{"formula": "HfO4Sn", "sg": "Cmmm", "case": "(0 1 0)-oriented surface, film thickness 6.9 Å", "xc": "PBEsol", "E_vac − E_VBM [eV]": 7.6}
{"formula": "CN2Ta6", "sg": "P312", "xc": "PBEsol", "remark": "doubtful: it includes the strain energy of another functional's geometry", "mixing enthalpy with respect to P-31m Ta2N and P-31m Ta2C [meV atom⁻¹]": -30.12}
{"formula": "FeB-type YNi", "sg": "Pnma", "case": "(001) surface, 10.8 Å film", "xc": "r2SCAN", "work function Φ [eV]": 3.1}
{"formula": "AuCuSn8", "sg": "C222", "case": "(1 0 0)-oriented surface, film thickness 6.4 Å", "xc": "r2SCAN", "remark": "doubtful", "DOS near EF (about ±0.2 eV) [states/eV per atom]": 0.362}
{"formula": "RhRu2", "sg": "Cmcm", "case": "(0 0 1)-oriented surface, film thickness 8.5 Å", "xc": "PBEsol", "work function Φ [eV]": 5.2}
{"formula": "As2Ga3Sb", "sg": "Imm2", "xc": "PBEsol", "remark": "doubtful: the gap is so narrow that the bands may be crossed or inverted", "theoretical band gap [eV]": 0.1}
{"formula": "vacancy-ordered double perovskite Cs2PtBr6", "sg": "Fm-3m", "xc": "r2SCAN", "E_form [eV per atom]": -1.4}
{"formula": "Pt2S5Se3Sn2", "case": "2D sheet", "xc": "PBEsol", "⟨dNN⟩ [Å]": 2.449, "height difference Δz between the highest and lowest atoms [Å]": 3.125, "unit cell dimension a [Å]": 7.293, "unit-cell parameter b [Å]": 12.59, "average distance d_avg from S to the 3 nearest atoms [Å]": 2.462, "average distance d_avg from Se to the 3 nearest atoms [Å]": 2.620}
{"formula": "C5MoSi4", "sg": "R3m", "xc": "PET-MAD-S 1.6 (machine-learned potential)", "E_form [eV per atom]": -0.1}
{"formula": "ilmenite-type LN", "sg": "R-3", "case": "(11-20)-oriented surface, film thickness 7.8 Å", "measured": "LiNbO3 (R3c): electron affinity = 1.5 eV", "xc": "PBEsol", "electron affinity χ [eV]": 3.3}
{"formula": "SZO (SrZrO3)", "sg": "Pnma", "case": "(0 0 1)-oriented surface, film thickness 8.6 Å", "xc": "r2SCAN", "electron affinity χ [eV]": 2.0}
{"formula": "HfSiTa", "sg": "Fmmm", "case": "(1 1 0)-oriented surface, film thickness 4.5 Å", "xc": "LDA", "remark": "doubtful: it includes the strain energy of another functional's geometry", "γ_surf [J/m²]": 2.5}
{"formula": "AlGaIn2Sb4", "sg": "Cm", "xc": "PBE", "V/N [A^3/atom]": 33}
{"formula": "NiSn8Zn", "sg": "C222", "case": "(1 0 0)-oriented surface, film thickness 6.5 Å", "xc": "PBEsol", "DOS near EF (about ±0.2 eV) [states/eV per atom]": 0.344}
{"formula": "AgSe", "sg": "C2/c", "case": "(0 1 0)-oriented surface, film thickness 6.2 Å", "xc": "PBEsol", "work function Φ [eV]": 5.0}
{"formula": "Si2GeSn", "sg": "P3m1", "case": "(11-20) surface, 4.0 Å film, hydrogen-capped", "xc": "LDA", "theoretical band gap [eV]": 2.4}
{"formula": "MnAs", "sg": "Pnma", "case": "(100) surface, 8.1 Å film", "xc": "PBEsol", "DOS near EF (about ±0.2 eV) [states/eV per atom]": 0.643, "spin polarization around the Fermi energy [%]": -19.53, "maximum site-projected spin moment [Bohr magnetons]": 3.094}
{"formula": "CdMg2O8Zn5", "sg": "P1", "xc": "MACE-MPA-0 (machine-learned potential)", "compression modulus [GPa]": 116}
{"formula": "β-gallium(II) sulfide", "case": "Se-for-S substitution (Se(S)), sublattice concentration 1/16", "xc": "rev-vdW-DF2", "energy of substitution [eV]": 0.4}
{"formula": "CGeSi4", "sg": "Imm2", "xc": "PET-OMat-S (machine-learned potential)", "frequency of the lowest Γ-point optical mode (negative values denote imaginary frequencies) [1/cm]": 119.2}
{"formula": "ordered Ge0.5Si0.5O2", "sg": "Cmmm", "case": "F-for-O substitution (F(O)) (next to 2 Ge and 1 Si), sublattice concentration 1/16", "xc": "SevenNet-0 (machine-learned potential)", "energy of substitution [eV]": 0.9}
{"formula": "GeN4Si2", "sg": "P21/m", "xc": "HSE06@PBE", "theoretical band gap [eV]": 5.0}
{"formula": "cubic calcium tin oxide", "measured": "volume = 10.97 Å³/atom (diffraction)", "xc": "MACE-MPA-0 (machine-learned potential)", "V/N [A^3/atom]": 13}
{"formula": "NbO8ScTaY", "sg": "P2", "xc": "r2SCAN", "me* [m_0]": 2.25}